Computed values

Calculations on a 2D form of VTiO4 (-0.8% biaxial strain in its plane) with LDA (VWN) yield a net magnetization of 0.17 Bohr magnetons per atom. Calculations on a 2D form of GeSb2Te4 (+1% biaxial strain in its plane) with hybrid DFT (HSE06) (remark: doubtful) yield a valence band maximum below the vacuum level of 4.79 eV. Calculations on GaBAsSb in P3m1 with DFT (PBEsol) yield a heat of formation of 0.21 eV per atom. With optB88-vdW, we obtain for Sn2CoAu in P3m1 a density of states within about 0.4 eV of the Fermi energy of 0.673 states/eV per atom. Calculations on ZrTa3AlC5 in R3m (-2.25% uniaxial strain along [0001]) with MACE-MPA-0 (machine-learned potential) yield a volume per atom of 11.2 Å^3/atom. With DFT (PBE), we obtain for Pb5S4Se in R-3m (+0.8% uniaxial strain along [1-100]) a strain-induced change in total energy of 0.316 meV per atom and an applied uniaxial stress (σ > 0 for tension) of 0.482 GPa. Calculations on GaPt6As in P4/mmm with PET-OMAD-S (machine-learned potential) yield a volume per atom of 15.0 Å^3/atom. Calculations on Mn2SrAs2 in P-3m1 (spins alternating (11-20) planes) with DFT (LDA) yield a volume per atom of 18.9 Å^3/atom. With WC, we obtain for ZrBa2Te4 in I4/mmm a volume per atom of 37.7 Å^3/atom. With MACE-MPA-0 (machine-learned potential), we obtain for GaIn3PSb3 in Pmm2 (+2.25% biaxial strain in the (001) plane, other dimensions held) a strain-induced change in total energy of 9.921 meV per atom and a direction-averaged in-plane stress σip (positive for tension) of 2.112 GPa. In the lab, ZrH2 (I4/mmm) shows a volume of 9.09 Å³/atom (diffraction). With MACE-MPA-0 (machine-learned potential), we obtain for ZrH2 in I4_1/amd (remark: doubtful: it relaxed to a cell whose proportions differ from the given one's by over 8%) a volume per atom of 11.8 Å^3/atom. With DFT (r2SCAN), we obtain for PbHgO3 in R32 (-2% biaxial strain in the (0001) plane) a strain component in the direction normal to (0001) of 2.631 %.